{"compound": "A15 IrCr3", "experiment": "Debye temperature 449 K (calorimetric, specific heat)", "method": "DFT-r2SCAN", "longitudinal elastic wave velocity [km/s]": 5.32, "speed of sound (shear) [km/s]": 3.11, "Debye temperature (Θ_D) [K]": 434}
{"compound": "hexagonal ReB2", "space_group": "P63/mmc, #194", "experiment": "Debye temperature 731 K (hexagonal ReB2 type, 295 K, from elastic constants, resonant ultrasound spectroscopy)", "method": "optB86b-vdW", "longitudinal elastic wave velocity [km/s]": 7.49, "speed of sound (shear) [km/s]": 4.66, "Debye temperature (Θ_D) [K]": 727}
{"compound": "cubic Mg2Si", "space_group": "Fm-3m, #225", "experiment": "Debye temperature 450 K (300 K)", "method": "DFT-PBEsol", "longitudinal elastic wave velocity [km/s]": 7.68, "speed of sound (shear) [km/s]": 4.82, "Debye temperature (Θ_D) [K]": 572}
{"compound": "hcp Cd", "experiment": "longitudinal speed of sound 2.78 km/s (bulk (plate) velocity), transverse speed of sound 1500 m/s (from measured elastic properties), Debye temperature 209 K (low-temperature value)", "method": "OFR2", "longitudinal elastic wave velocity [km/s]": 3.12, "speed of sound (shear) [km/s]": 1.66, "Debye temperature (Θ_D) [K]": 190}
{"compound": "L12 Rh3Hf", "experiment": "Debye temperature 400 K (Cu3Au type, calorimetric, annealed 3 h at 1700 °C, low-temperature specific heat)", "method": "optB88-vdW", "longitudinal elastic wave velocity [km/s]": 5.36, "speed of sound (shear) [km/s]": 2.96, "Debye temperature (Θ_D) [K]": 392}
{"compound": "Au", "space_group": "Fm-3m", "experiment": "longitudinal speed of sound 3240 m/s (293 K, hard drawn), transverse speed of sound 1200 m/s, or 1.2 km/s (293 K, hard drawn), Debye temperature 165 K (fcc)", "method": "revPBE+D3", "longitudinal elastic wave velocity [km/s]": 3.30, "speed of sound (shear) [km/s]": 1.23, "Debye temperature (Θ_D) [K]": 160}
{"compound": "cubic CoSe2", "space_group": "Pa-3", "experiment": "Debye temperature 345 K (calorimetric, low-temperature specific heat)", "method": "vdW-DF-cx", "longitudinal elastic wave velocity [km/s]": 5.32, "speed of sound (shear) [km/s]": 3.17, "Debye temperature (Θ_D) [K]": 413}
{"compound": "cubic Mo", "space_group": "Im-3m, #229", "experiment": "longitudinal speed of sound 6.25 km/s (polycrystal, 295 K), transverse speed of sound 3497 m/s (bcc, polycrystal), Debye temperature 380 K (bcc, mean value)", "method": "RPBE", "longitudinal elastic wave velocity [km/s]": 6.38, "speed of sound (shear) [km/s]": 3.41, "Debye temperature (Θ_D) [K]": 448}
{"compound": "B1 PbS", "experiment": "longitudinal speed of sound 3.649 km/s (295 K, Voigt-Reuss-Hill average of measured elastic constants), transverse speed of sound 1910 m/s (NaCl type), Debye temperature 227 K (200 K, calorimetric)", "method": "rVV10", "longitudinal elastic wave velocity [km/s]": 3.65, "speed of sound (shear) [km/s]": 2.05, "Debye temperature (Θ_D) [K]": 218}
{"compound": "hexagonal AlTi3C2", "space_group": "P63/mmc, #194", "experiment": "longitudinal speed of sound 8.88 km/s (polycrystal, ultrasonic pulse-echo), transverse speed of sound 5440 m/s (312 MAX phase), Debye temperature 758 K (312 MAX phase, from elastic constants)", "method": "AM05", "longitudinal elastic wave velocity [km/s]": 8.97, "speed of sound (shear) [km/s]": 5.58, "Debye temperature (Θ_D) [K]": 791}
{"compound": "zincblende ZnTe", "experiment": "longitudinal speed of sound 3.8 km/s (298 K), Debye temperature 223 K (zincblende, from elastic constants, low-temperature limit)", "method": "optB86b-vdW", "longitudinal elastic wave velocity [km/s]": 3.70, "speed of sound (shear) [km/s]": 2.00, "Debye temperature (Θ_D) [K]": 215}
{"compound": "3C-SiC", "space_group": "F-43m, #216", "experiment": "longitudinal speed of sound 11.2 km/s (cubic), Debye temperature 1200 K (3C, quoted as acoustic-phonon Debye temperature, approximate); SiC (phase not stated): transverse speed of sound 7750 m/s, or 7.75 km/s (ceramic, ultrasonic pulse-echo)", "method": "MS2", "longitudinal elastic wave velocity [km/s]": 12.4, "speed of sound (shear) [km/s]": 7.87, "Debye temperature (Θ_D) [K]": 1173}
{"compound": "monoclinic W2LuKO8", "space_group": "C2/c, #15", "experiment": "Debye temperature 303 K (calorimetric, T^3 term of the low-temperature heat capacity)", "method": "revPBE+D3", "longitudinal elastic wave velocity [km/s]": 4.31, "speed of sound (shear) [km/s]": 2.16, "Debye temperature (Θ_D) [K]": 300}
{"compound": "hexagonal WC", "space_group": "P-6m2", "experiment": "longitudinal speed of sound 6655 m/s, transverse speed of sound 4.18 km/s (ultrasonic), Debye temperature 621 K (calorimetric, per gram-atom basis, average or preferred value, low-temperature heat capacity)", "method": "DFT-r2SCAN", "longitudinal elastic wave velocity [km/s]": 7.16, "speed of sound (shear) [km/s]": 4.36, "Debye temperature (Θ_D) [K]": 654}
{"compound": "scheelite-type MoSrO4", "experiment": "longitudinal speed of sound 5.079 km/s (Hill average from single-crystal elastic constants, ultrasonic pulse), transverse speed of sound 2.712 km/s (Hill average from single-crystal elastic constants, ultrasonic pulse), Debye temperature 252 K (scheelite, from elastic constants)", "method": "vdW-DF-cx", "longitudinal elastic wave velocity [km/s]": 4.98, "speed of sound (shear) [km/s]": 2.70, "Debye temperature (Θ_D) [K]": 366}
{"compound": "rocksalt ZrC", "space_group": "Fm-3m, #225", "experiment": "longitudinal speed of sound 8.24 km/s (298 K), Debye temperature 700 K (from elastic constants, per gram-atom basis, average or preferred value)", "method": "optB88-vdW", "longitudinal elastic wave velocity [km/s]": 8.22, "speed of sound (shear) [km/s]": 5.00, "Debye temperature (Θ_D) [K]": 698}